[PBEsol] YScAlN3 [P3m1], -0.8% equibiaxial strain in (10-10): V/N = 11 Å^3/atom
[PBEsol] KFeHf2O6 [Amm2] (remark: not the ground state): magnetization M = 0.5 Bohr magnetons per atom
[PET-MAD-S 1.6 (machine-learned potential)] ZnTe [P63mc] (remark: without LO-TO splitting): highest Γ-point phonon frequency = 196 cm⁻¹ [measured: ZnTe (zinc blende, F-43m): highest zone-centre phonon 177 cm⁻¹ (single crystal, 300 K, off-resonance Raman)]
[PBE] ZrSi3 [I4/mmm], cell parameters taken from ZrGa3 (remark: without LO-TO splitting): highest Γ-point phonon frequency = 278 cm⁻¹
[PBEsol] LaGa2 [P6/mmm]: mean density of states in a window of roughly ±0.2 eV centred on E_F = 0.551 states/eV per atom, average band velocity magnitude at E_F = 4.583 10⁵ m/s, ħω_p (directional average) = 3.936 eV, in-plane Drude plasma frequency = 4.186 eV, c-axis unscreened plasma energy = 3.382 eV, directionally averaged resistivity–mean free path product = 16.89 10⁻¹⁶ Ω m²
[r2SCAN] GaB2As3 [P3m1] (remark: doubtful: the result may have an error that comes from the set-up or the analysis): average first-shell bond length around the As site = 2.184 Å
[PBEsol] ScAlN2 [R-3m], -0.5% equibiaxial strain in (10-10): cell length c = 14.61 Å, mass per unit volume = 4.292 g/cm^3, nearest-neighbor distance averaged over all atoms = 2.101 Å, minimum first-shell distance around N = 2.074 Å, maximum distance from N to its first-shell neighbors = 2.189 Å, out-of-plane strain normal to (10-10) = 0.263 %
[GFN1-xTB (tight binding)] SiGe [P1], under 10 GPa (remark: without LO-TO splitting): highest Γ-point phonon frequency = 460 cm⁻¹ [measured: Si0.5Ge0.5 (diamond-type random alloy, Fd-3m): highest zone-centre phonon 490 cm⁻¹ (film, 300 K, Raman scattering)]
[PBE] GaAlAs2 [P3m1] (remark: without LO-TO splitting): highest Γ-point phonon frequency = 344 cm⁻¹
[PET-OMAD-S (machine-learned potential)] Pt2Pb7Sn [Cm]: lowest zone-center optical phonon frequency (negative if imaginary) = 37.81 cm⁻¹
[RPBE] ScNi5 [P6/mmm]: computed band gap = 0.0 eV
[revPBE] MgSn3O4 [Amm2] (remark: doubtful: it includes the strain energy of another functional's geometry): ΔE_f = -1.5 eV/atom
[PBE] SrAgNiAs2 [I-4m2], +2% equibiaxial strain in (001): computed band gap = 0.0 eV
[r2SCAN+rVV10] calcite-type indium(III) borate [R-3c]: V/N = 10 Å^3/atom [measured: volume 10.36 Å³/atom (296 K, diffraction)]
[PBE] EuPbS2 [R-3m], -1.5% biaxial strain in the (0001) plane: V/N = 26 Å^3/atom
[PBE+D3(BJ)] K2Na2OI2 [I4/mmm] (remark: doubtful): hole effective mass (harmonic mean over directions) = 1.518 mₑ